When Ba2Ag2CoO2Se2 (I4/mmm) is measured, the ordered moment is 3.97 μB (for Co, 5 K, powder neutron diffraction). With r2SCAN, we obtain for Ba2Ag2CoO2Se2 [I4/mmm, tetragonal] a density of states N(E) averaged over approximately E_F ± 0.4 eV of 0.067 states/eV per atom, a spin polarization near the Fermi level of -39.41 % and a highest spin magnetic moment among all atomic sites of 2.490 Bohr magnetons. Calculations on the hafnium zirconium niobium nitride Hf2ZrNbN4 [R-3m, rhombohedral] with r2SCAN+SOC (remark: doubtful) yield a density of states N(E) averaged over approximately E_F ± 0.4 eV of 0.341 states/eV per atom. Calculations on the point defect Ga_B in hexagonal vanadium diboride (1 in 16) with HSE06 yield a density of states N(E) averaged over approximately E_F ± 0.4 eV of 0.289 states/eV per atom. With LDA, we obtain for the point defect Sn_Mg (q = 0) (next to 3 Mg, 1 Sn and 12 Zn) in Mg3Zn8Sn intermetallic [P3m1, trigonal] (36-atom cell) a density of states N(E) averaged over approximately E_F ± 0.4 eV of 0.294 states/eV per atom. Calculations on a neutral N interstitial in Y8GaTe4S3 [R-3m] (32-atom cell) with r2SCAN+SOC yield a density of states N(E) averaged over approximately E_F ± 0.4 eV of 0.358 states/eV per atom. With PBEsol, we obtain for a neutral In-on-Fe antisite in FeIn2O4 [I41/amd] (28-atom cell) a density of states N(E) averaged over approximately E_F ± 0.4 eV of 0.372 states/eV per atom, a spin polarization near the Fermi level of -86.77 %, a total spin moment m_s of the cell of 12.05 Bohr magnetons and a highest spin magnetic moment among all atomic sites of 3.377 Bohr magnetons. With r2SCAN+SOC, we obtain for the point defect Pd_Al (next to 5 Al and 6 Cu) in eta2-AlCu (1 in 15) a density of states N(E) averaged over approximately E_F ± 0.4 eV of 0.219 states/eV per atom. With GAM, we obtain for the point defect V_Zn (q = 0) in TiNiZnIn intermetallic [F-43m, cubic] (32-atom cell) a density of states N(E) averaged over approximately E_F ± 0.4 eV of 0.581 states/eV per atom. Calculations on RhCo6 intermetallic [I4/mmm, tetragonal] with PBEsol yield a density of states N(E) averaged over approximately E_F ± 0.4 eV of 1.258 states/eV per atom, a spin polarization near the Fermi level of -42.61 % and a highest spin magnetic moment among all atomic sites of 1.699 Bohr magnetons. With r2SCAN, we obtain for the yttrium copper gallium germanide Y2Cu3GaGe4 [P-4m2, tetragonal] a density of states N(E) averaged over approximately E_F ± 0.4 eV of 0.199 states/eV per atom. With HSE06, we obtain for AgZnGa intermetallic [P3m1, trigonal] (remark: doubtful) a density of states N(E) averaged over approximately E_F ± 0.4 eV of 0.307 states/eV per atom. Calculations on the point defect Ge_Sb (next to 6 Zr) in hafnium zirconium bismuth antimonide HfZrBiSb [P-3m1, trigonal] (1 in 8) with BEEF-vdW yield a density of states N(E) averaged over approximately E_F ± 0.4 eV of 0.431 states/eV per atom.